Calculated properties

ordered MgS0.25Se0.75 in Pm-3m, -0.5% uniaxial strain along [001]
functional: DFT (r2SCAN)
density ρ: 3.872 g/cm^3
mean NN distance: 2.687 Å
minimum first-shell coordination distance d_min of Mg: 2.687 Å
maximum first-shell bond length around magnesium: 2.703 Å
⟨ε⊥⟩: 0.116 %

Ti3N2O3 in Cmcm
functional: DFT (PBEsol)
total (electronic + ionic) dielectric constant: 40.5

Ti3PtCo2 in P4/mmm
functional: BLYP
calculated band gap: 0.00 eV

MnAl in Pm-3m, +0.8% biaxial strain in the (110) plane
functional: MACE-MPA-0 (machine-learned potential)
strain energy: 1.210 meV atom⁻¹
average in-plane stress (tensile positive): 1.814 GPa

CaMg2P2 in P-3m1
functional: DFT (LDA)
remark: without LO-TO splitting
maximum zone-center phonon frequency (no LO-TO splitting): 341 cm^-1

Zr4Si7Ge in Cm
functional: DFT (PBEsol)
heat of formation: -0.75 eV per atom

GaAl3Sb3As in R3m
functional: DFT (PBEsol)
remark: doubtful: the gap is so narrow that the bands may be inverted
electron effective mass m*: 0.05 m₀

CaInGe in C2/m
functional: DFT (r2SCAN)
D(E) averaged from about 0.2 eV below to about 0.2 eV above EF: 0.252 states/eV per atom
direction-averaged Drude plasma frequency: 3.468 eV
direction-averaged resistivity scaling figure of merit (ρ0λ): 31.61 10⁻¹⁶ Ω m²

thortveitite-type Sc2Ge2O7 in C2/m
functional: DFT (PBEsol)
lowest optical phonon frequency at Γ (imaginary shown as negative): -48.10 cm^-1

Cs4Sn3PbSb4 in P3m1, -2.4% biaxial strain in the (10-10) plane
functional: r2SCANh
remark: doubtful: the step to a band edge, which was taken from another method's bands, may not hold here
calculated band gap: 0.54 eV

MoPd2 in I4/mmm, on the lattice of TaPd2
functional: DFT (r2SCAN)
product of resistivity and electron mean free path in the ab plane: 20.77 10⁻¹⁶ Ω m²
ρ0 × λ (∥ c): 15.21 10⁻¹⁶ Ω m²

CsCl-type RuAl, -1% biaxial strain in the (110) plane
functional: DFT (LDA)
cell volume per atom: 12.8 Å³ per atom
measured: unstrained RuAl (Pm-3m): volume 13.39 Å³/atom (diffraction)